Calculated properties

cubic Hf3N4, +3% uniaxial strain along [110]; QSGW; computed minimum vertical band gap: 2.030 eV [observed: unstrained Hf3N4 (cubic Th3P4 type, I-43d): band gap = 1.8 eV (nearly direct; spectroscopy combined with theory, soft X-ray spectroscopy)]
Au2GeS3 [Cc, monoclinic]; HISS+SOC; computed minimum vertical band gap: 1.920 eV
Al3As2Sb [P3m1, trigonal], at 2 GPa; HSE06; computed minimum vertical band gap: 1.109 eV
SrZrO2Se [P4mm, tetragonal]; DD-r²SCANH; computed minimum vertical band gap: 4.603 eV
ordered K0.5Li0.5CuBr2 [I222, orthorhombic], +0.5% uniaxial strain along [010]; EV93; computed minimum vertical band gap: 2.968 eV
marcasite FeS2 [Pnnm, orthorhombic], at 4 GPa; LDA; computed minimum vertical band gap: 1.263 eV
ordered ZrS1.75Te0.25 [R3m, rhombohedral]; HSE06; computed minimum vertical band gap: 0.760 eV; directionally averaged hole effective mass (harmonic mean): 0.644 m_e; G_VRH: 27.75 GPa; Young's modulus (Voigt–Reuss–Hill average): 68.25 GPa; single-crystal elastic constant C11: 77.48 GPa; single-crystal elastic constant C12: 22.01 GPa
HfPtSi [F-43m, cubic]; TPSS; computed minimum vertical band gap: 2.117 eV
RbLaTl2Br6 [R3, rhombohedral]; HSE06; computed minimum vertical band gap: 4.910 eV
ordered Ti0.5Hf0.5S0.5Se1.5 [P3m1, trigonal]; HSE06; computed minimum vertical band gap: 0.756 eV
Hg4SSeTe2 [I-42m]; HSE12+SOC (remark: doubtful: the k-points may have missed a band edge, or a crossing of bands); computed minimum vertical band gap: 0.179 eV
Ag2CdGeS4 [I-42m, tetragonal], +1% uniaxial strain along [100]; PBEsol; computed minimum vertical band gap: 0.393 eV [observed: unstrained Ag2CdGeS4 (Pna21): optical gap = 2.32 eV (at an unstated temperature, by diffuse reflectance spectroscopy)]
AlPbO3 [P-31m, trigonal], +1% uniaxial strain along [11-20]; HSE06; computed minimum vertical band gap: 1.399 eV; E_strain: 0.820 meV atom⁻¹; uniaxial tensile stress (negative in compression): 1.792 GPa
Mg2AgInSe4 [I-42m, tetragonal], +1.5% biaxial strain in the (100) plane, other dimensions held; DD-r²SCANH; computed minimum vertical band gap: 2.583 eV
RbBrF6 [R-3m, rhombohedral]; DD-RSH-CAM; computed minimum vertical band gap: 8.139 eV
TeO2 [Fdd2, orthorhombic], +3% biaxial strain in the (001) plane, other dimensions held; PBE0; computed minimum vertical band gap: 5.646 eV [observed: unstrained TeO2 (alpha-TeO2 (paratellurite), P41212): smallest direct gap = 3.79 eV (powder, diffuse reflectance spectroscopy)]
Zn3TeS2 [I212121, orthorhombic], +2% biaxial strain in the (001) plane; HSE06; computed minimum vertical band gap: 1.879 eV
wurtzite MgO [P63mc]; HISS; computed minimum vertical band gap: 6.226 eV [observed: MgO (Fm-3m): band gap = 7.8 eV]
ordered In0.5Ga0.5S0.5Se0.5 [P63mc, hexagonal]; HSE06+D3; computed minimum vertical band gap: 1.653 eV
CH2P4 [P1]; HSE06+D3(BJ); computed minimum vertical band gap: 2.405 eV
Ag3AsS4 [Pmn21, orthorhombic]; LDA; computed minimum vertical band gap: 0.302 eV
rhombohedral BaTiO3; HSE06; computed minimum vertical band gap: 4.032 eV [observed: BaTiO3 (tetragonal, P4mm): smallest direct gap = 3.13 eV (single crystal, 298 K, from k^2 extrapolation, optical absorption edge)]
Mg2SeI2 [P-3m1, trigonal]; HSE06+D3(BJ); computed minimum vertical band gap: 3.858 eV
ordered TiSnTe1.5S0.5Se2 [P1, triclinic], +2.4% shear strain between [010] and [001]; HSE06; computed minimum vertical band gap: 1.085 eV; E_strain: 0.568 meV atom⁻¹; τ: 0.225 GPa